First-principles data

crystal, space group, system, method, volume per atom [A^3/atom], experiment
KNa2P, Fm-3m, -, PET-OMat-S (machine-learned potential), 24.0, -
Pd3Cu, #25, -, hybrid DFT (HSE06), 14.4, -
ordered In0.6Al0.4P0.4Sb0.6, #160, -, HISS, 28.3, -
silver indium ditelluride (AgInTe2), #122, under biaxial strain of -2.4% in the (100) plane, DFT (LDA), 31.5, unstrained AgInTe2 (I-42d): volume = 33.02 Å³/atom (diffraction)
Ga2Al4P3N3, #156, -, DFT (r2SCAN), 15.1, -
HfInS2, R-3m, -, DFT-PBEsol, 23.3, -
Ti3Sb, Pm-3n, -, DFT (r2SCAN), 17.6, volume = 17.76 Å³/atom (diffraction)
YRuGa, #187, -, DFT-PBEsol, 18.9, -
BaSrIr2Ge6, Amm2, -, hybrid DFT (HSE06), 20.6, -
Ti2GaN, R-3m, at 10 GPa, hybrid DFT (HSE06), 12.2, -
K2CdSiSe4, I-4, -, r2SCAN-L, 29.8, -
Nb6IrNi, Pm-3, -, OFR2, 16.4, -
KBSiS4, #82, -, DFT-PBEsol, 22.0, -
orthorhombic platinum monosilicide, #62, -1% strain applied along the [001] axis, DFT (r2SCAN), 15.0, unstrained PtSi (Pnma): volume = 14.95 Å³/atom (diffraction)
B2Al2N3As, #35, -, HISS, 10.1, -
ordered CdS0.5Te0.5, #141, -, DFT-PBEsol, 23.4, -